First-principles data

| formula | space group | system | functional | volume per atom [Å3/atom] | measured |
|---|---|---|---|---|---|
| cubic CaNaRb2F6 | Fm-3m | - | PET-MAD-S 1.6 (machine-learned potential) | 17 | - |
| 2-manganese tetraphosphide | - | - | r2SCANh | 14 | volume 14.61 Å³/atom (diffraction) |
| tetragonal NiRh5 | P4/mmm | +2% uniaxial strain parallel to [001] | PBEsol | 13 | - |
| tetragonal indium bismuthide | P4/nmm | (001) biaxial strain, ε = +0.8% | r2SCAN-L | 32 | unstrained InBi (P4/nmm): volume 29.88 Å³/atom (diffraction) |